Calculated properties

compound, space group, case, lab value, theory, remark, result
gamma titanium monoaluminide, -, -, "TiAl (γ, P4/mmm): Poisson's ratio = 0.238", DFT-r2SCAN, -, elastic modulus C13 87.10 GPa; elastic modulus C33 185.8 GPa; elastic modulus C44 124.4 GPa; VRH Poisson's ratio 0.234; longitudinal sound velocity vl (polycrystalline) 7.643 km/s; polycrystalline transverse sound velocity 4.503 km/s
BiSbSe3, Immm, -, -, DFT-PBE, -, V/N 27.7 A^3/atom
InTe, Fm-3m, -3% uniaxial strain along [001], unstrained InTe (Fm-3m): volume = 29.22 Å³/atom (diffraction), PBE+D3(BJ), -, V/N 29.4 A^3/atom
hexagonal Al2SeS, "P-6m2, #187", -, -, GW (G0W0@PBE), -, calculated band gap Eg 2.21 eV
YSc2In2N5, R3m, -, -, SevenNet-l3i5+D3(BJ) (machine-learned potential), without LO-TO splitting, ω_max(Γ) 632 cm⁻¹
tetragonal AgPb4O4Cl, "P4/n, #85", (001) in-plane biaxial strain of -1.5%, unstrained AgPb4O4Cl (P4/n): volume = 21.02 Å³/atom (diffraction), rev-vdW-DF2, -, V/N 21.0 A^3/atom
BiVS4, P-6m2, "+2.4% uniaxial strain along [11-20], other dimensions held", -, PBE+D3(BJ), -, calculated band gap Eg 0.00 eV
zinc-blende beryllium monosulfide, "F-43m, #216", -, "formation enthalpy = -56.1 kcal/mol (sphalerite, powder)", DFT-r2SCAN, doubtful: it includes the strain energy of another functional's geometry, formation energy per atom -1.24 eV per atom
Li2MgSb, P4/mmm, -, -, DFT-r2SCAN, -, density of electronic states g(E) within roughly 0.2 eV on either side of the Fermi level 0.181 states/eV per atom; avg. Fermi velocity vF 8.702 10⁵ m/s
defect chalcopyrite cadmium selenogallate, "I-4, #82", -, -, DFT-PBEsol, -, elastic modulus C33 53.90 GPa; elastic modulus C44 30.15 GPa; VRH Poisson's ratio 0.265; longitudinal sound velocity vl (polycrystalline) 3.456 km/s; polycrystalline transverse sound velocity 1.953 km/s; elastic Debye temperature θD 220.5 K
gallium monotelluride (GaTe), -, nanosheet, -, DFT-r2SCAN, -, calculated band gap Eg 1.69 eV
trigonal Sb2TeSe, "P3m1, #156", -, -, SevenNet-0+D3(BJ) (machine-learned potential), -, formation energy per atom -0.19 eV per atom